First-principles data

Mg₂Al₂Se₃Te₂ (P-3m1, trigonal), nanosheet, 2-layer slab | DFT-LDA | ionization energy 5.05 eV
MnPd10 (C2/m) | HSE06 hybrid DFT (remark: doubtful: it includes the strain energy of another functional's geometry) | formation energy -0.24 eV/atom
ZrRh₅P (P4/mmm, tetragonal), neutral Rh vacancy (V_Rh) (12-fold site), calculated in a cell of 28 atoms | DFT (PBEsol) | density of states within about 0.4 eV of the Fermi level 0.810 states/eV per atom
Ca₂MgNi₂ (Immm, orthorhombic), (100)-oriented surface, film 6.2 angstroms in thickness | vdW-DF-cx (remark: doubtful) | density of states within about 0.2 eV of the Fermi level 0.586 states/eV per atom
BaTi4O6 (P4/mmm), neutral Ti vacancy (4-fold site), 33-atom cell | HSE12s | density of states within about 0.4 eV of the Fermi level 0.230 states/eV per atom
γ-MnSe, (10-10)-oriented surface, film 3.6 angstroms in thickness | HSE06 hybrid DFT (remark: not the ground state) | calculated band gap 2.38 eV; vs observed: MnSe (P63mc): band gap 3.5 eV (nanostructure, optical gap)
NaMnBi (P4/nmm), neutral H interstitial, 24-atom cell | HSE06 hybrid DFT | calculated widest gap near the Fermi level 0.360 eV | calculated gap between filled and empty levels 0.000 eV
HfPtS₄ (P-3m1, trigonal), neutral S vacancy (V_S) (next to 3 Hf), calculated in a cell of 24 atoms | r²SCAN+D3(BJ) | mean outward shift of the defect site's first shell of neighbours 0.054 Å | largest shift of a host atom 0.054 Å
LuCu₂O₄ (I4₁/a, tetragonal) | vdW-DF2 | density of states within about 0.4 eV of the Fermi level 0.378 states/eV per atom | spin polarisation near the Fermi level 32.67 % | largest spin moment on one atom 0.249 μB
TiAuAl (F-43m, cubic), Ta substitutional on Ti (Ta_Ti), sublattice concentration 1/8 | r2SCAN meta-GGA | substitution energy 1.66 eV
ordered Sr₀.₂₅Ca₀.₇₅Se (Imma, orthorhombic) | PET-OMat-S (machine-learned potential) | formation energy -2.02 eV/atom
TiW (Cmme, orthorhombic), (010)-oriented surface, film 4.5 angstroms in thickness | PBEsol+DMFT | calculated band gap 0.00 eV
LaAgCuZn₃ (P-6m2, hexagonal), neutral He at an interstitial site (Heᵢ), 36 atoms per supercell, pure elements as reference | DFT (PBEsol) | formation energy 1.19 eV
Cu8Ti3 (C2/m) | PET-OMat-S (machine-learned potential) | volume 13.1 Å³/atom
ordered Mg₀.₂Cd₀.₈Se₀.₄Te₀.₆ (Cm, monoclinic), (010)-oriented surface, film 6.7 angstroms in thickness | HISS | ionization energy 6.26 eV
Y3Pd2 (P4/mbm) | DFT (PBEsol) | density of states within about 0.2 eV of the Fermi level 0.911 states/eV per atom | elastic constant C11 84.58 GPa | elastic constant C12 94.12 GPa | elastic constant C13 68.57 GPa | elastic constant C33 89.74 GPa | elastic constant C44 25.21 GPa
CaAu₂Zn₅ (Immm, orthorhombic) | DFT (PBEsol) | bulk modulus 74 GPa
TiRh₂Co (C2/m, monoclinic) | DFT (PBEsol) | calculated band gap 0.00 eV
BaLaFeO4 (I4mm), (100) surface, 5.6 Å film | SevenNet-0 (machine-learned potential) | surface energy 0.84 J/m2
Pb₂FeNbO₆ (Fm-3m, cubic) | PBEsol+SOC | net magnetic moment 0.49 μB/atom
Al₃B₅P₅As₃ (P3m1, trigonal), Hg substitutional on Al (Hg_Al) (site 2 of 3), sublattice concentration 1/9 | MACE-MPA-0 (machine-learned potential) | substitution energy 2.08 eV
Ca₂Pd₆As₃ (P-62m, hexagonal), (10-10)-oriented surface, film 12.6 angstroms in thickness | HSEsol | calculated band gap 0.00 eV
In₂ZrTe₃ (C2/m, monoclinic), (010)-oriented surface, film 6.4 angstroms in thickness | r2SCAN meta-GGA | mean distance to the nearest neighbour 2.956 Å | distance between the film's outermost nuclei 4.909 Å | shortest distance between two atoms 2.829 Å
SrCa3Mg (Pm-3m), Zn substituting for Mg, 1 in 6 | MS0 (remark: doubtful: it includes the strain energy of another functional's geometry) | substitution energy 0.02 eV